When Heusler Co2MnGa (Fm-3m) is calculated with LDA, the electronic DOS in a window of about ±0.2 eV centered on the Fermi energy is 0.525 states/eV per atom, the mean Fermi velocity ⟨vF⟩ is 1.849 10⁵ m/s, the spin polarization ratio near the Fermi energy is 83.16 % and the largest local spin magnetic moment μ_spin is 2.485 μB. Measurements on it find an ordered moment of 3 μB (L21, for Mn). We ran GGA-PBE on Mg5Cd3S8 (P-42m) and found that its calculated min. direct gap is 2.390 eV. When cubic strontium titanium trioxide (+1.5% equibiaxial strain in (001), other strain components zero) is calculated with GGA-PBEsol, the electron effective mass m* is 0.55 mₑ. Experiment gives SrTiO3 (Pm-3m) an electron mass of 1.5 mₑ (a cyclotron mass, at a low temperature, by quantum oscillations, on electron-doped single crystals). When a sheet of C is calculated with GGA-PBEsol (remark: without LO-TO splitting), the top zone-centre optical mode is 1585 1/cm. We ran GGA-PBE on PbSi5Ge6 (Cm) and found that its mean Pb-site bond distance (CN = 4) is 2.683 Å. When ReNi2Si (Fm-3m) (in the MnNi2Si lattice) is calculated with optB86b-vdW (remark: doubtful), the largest local spin magnetic moment μ_spin is 0.003 μB. When HfZr2VN4 (P4mm) (under biaxial strain of +2% in the (001) plane) is calculated with GGA-PBEsol, the total magnetic moment per atom is 0.2 Bohr magnetons per atom. We ran HSE on GaBNP (Pmm2) (in the AlBNP lattice) and found that its calculated min. direct gap is 0.736 eV. We ran GGA-PBEsol on ordered Si0.625Ge0.375 (P-43m) and found that its unit-cell parameter a is 5.513 Å, its crystal density is 3.552 g/cc and its mean nearest-neighbor separation is 2.375 Å. When ZrSiO4 (zirconium(IV) silicate) (I-4m2) (in the ZrTiO4 lattice) is calculated with HSE, the calculated Eg is 4.8 eV. Experiment gives unstrained ZrSiO4 (I41/amd) a band gap of 7.1 eV (estimate from synchrotron-excited luminescence spectra). We ran GW (G₀W₀@PBE) on Rb3Cl2I (P-6m2) (on the lattice of K3Cl2I) and found that its calculated Eg is 5.8 eV. We ran SevenNet-0 (machine-learned potential) on Ca2ZrTiO6 (P4/mmm) and found that its min. optical phonon freq. at Γ (imag. as negative) is -214.8 1/cm.